DFT results

Q: What does PET-OMAD-S (machine-learned potential) give for RbSr₂AsI₂ (P6̄m2)?
A: The shear modulus (VRH average) is 12.01 GPa, the modulus of elasticity (Hill average) is 30.31 GPa, the elastic modulus C11 is 34.58 GPa, the elastic modulus C12 is 18.53 GPa, the elastic modulus C13 is 10.52 GPa and the elastic modulus C33 is 42.75 GPa.

Task: estimate the HSEsol result for cubic double perovskite Sr₂MnWO₆ (Fm3̄m).
Answer: net magnetic moment μ 0.5 Bohr magnetons per atom

Experiment gives unstrained BaTiO3 (P4mm) a smallest direct gap of 3.05 eV (298 K, optical absorption).
Q: What does rSCAN give for rhombohedral BaTiO₃ (-4.5% strain along the [0001] axis, no transverse cell relaxation)?
A: The computed smallest direct gap is 2.431 eV.

Task: estimate the SevenNet-0 (machine-learned potential) result for YMoPt₂ (Amm2) (remark: doubtful: it relaxed to a cell whose proportions differ from the given one's by over 8%).
Answer: enthalpy of formation -0.6 eV per atom

In experiments on SnO2 (P42/mnm), the volume is 11.92 Å³/atom (diffraction).
Q: What does PET-MAD-S 1.6 (machine-learned potential) give for fluorite-type SnO₂ (Fm3̄m)?
A: The average volume per atom is 11 A^3/atom.

In experiments on Ni3ZnN (Pm-3m), the band gap is 0 eV (perovskite, a metal, no gap).
Q: What does BLYP give for antiperovskite Ni₃ZnN?
A: The computed energy gap is 0.0 eV.

Q: What does GGA-PBE give for Mg₂PCl (R3m)?
A: The bulk elastic modulus is 27 GPa.

Measurements on CdS (greenockite, P63mc) find a density of 4.8 g/cm³ (specific gravity of mineral).
Task: estimate the GGA-PBEsol result for CdS (P63mc).
Answer: ρ_calc 4.829 g/cc, mean nearest-neighbor separation 2.527 Å, length of lattice vector a 4.128 Å, lattice parameter c 20.20 Å and mean bond length between the Cd site and its 4 nearest neighbours 2.527 Å

Task: estimate the GGA-PBEsol result for Pb₂Si₃CGe₄ (R3m).
Answer: length of lattice vector a 3.928 Å, lattice parameter c 50.19 Å, ρ_calc 5.951 g/cc, mean nearest-neighbor separation 2.327 Å, min. Ge–1NN distance 2.372 Å and first-shell Ge bond distance (max.) 2.632 Å

Q: What does r²SCAN give for Sr₅Ni₂BiO₁₀ (I4/mmm)?
A: The net magnetic moment μ is 0.1 Bohr magnetons per atom.

Q: What does LAK give for Ba₂CaSn₃O₉ (Amm2) (remark: doubtful)?
A: The hole conductivity effective mass (directional harmonic mean) is 1.106 m_e.

Q: What does PBE+D3(BJ) give for TiReSe₄ (P6̄m2)?
A: The average volume per atom is 20 A^3/atom.

Q: What does RPBE give for a 2D sheet of MoTe₂?
A: The electron affinity χ is 3.8 eV.

Task: estimate the optB86b-vdW result for CuO (P6₃/mmc) (remark: doubtful).
Answer: mean density of states in a window of roughly ±0.4 eV centred on E_F 0.914 states/eV per atom

Q: What does LDA give for As (Cmce)?
A: The mean density of states in a window of roughly ±0.4 eV centred on E_F is 0.133 states/eV per atom.

Task: estimate the PET-OMAD-S (machine-learned potential) result for PtAg₃Sn₄ (P2/m).
Answer: bulk elastic modulus 79 GPa

Task: estimate the GGA-PBEsol result for ScIn3Ga2P6 (Cm).
Answer: average volume per atom 24 A^3/atom

Q: What does SevenNet-l3i5 (machine-learned potential) give for PdAu₃ (C2/m) (+2.4% (100) biaxial strain)?
A: The average volume per atom is 18 A^3/atom.

Task: estimate the Stillinger-Weber (force field) result for a 2D sheet of WMoS₄ (under an in-plane biaxial strain of +2%).
Answer: lowest Γ-point phonon frequency excluding acoustic modes (imaginary reported as negative) 139.7 cm-1

Task: estimate the r²SCAN result for double perovskite La₂CrFeO₆ (R3̄) (+3% axial strain in the [11̄00] direction).
Answer: maximum site-projected spin moment 4.016 μ_B

Q: What does GGA-PBE give for a sheet of Sb2S3?
A: The computed energy gap is 0.7 eV.

Q: What does PET-OMAD-S (machine-learned potential) give for hexagonal-diamond Ge (P6₃/mmc) (-0.75% axial strain in the [112̄0] direction)?
A: The strain-induced change in total energy is 0.482 meV per atom and the uniaxial stress (tension positive) is -0.887 GPa.

Task: estimate the PET-OMat-S+D3(BJ) (machine-learned potential) result for CdHgSe₂ (P3m1).
Answer: elastic modulus C44 11.46 GPa, ν_H 0.377, speed of sound (longitudinal, polycrystalline) 3.157 km/s, aggregate shear-wave velocity V_S 1.405 km/s and Debye temperature from elastic constants 153.3 K

Q: What does GFN1-xTB (tight binding) give for InGaAlP3 (Imm2)?
A: The Debye temperature from elastic constants is 354.8 K.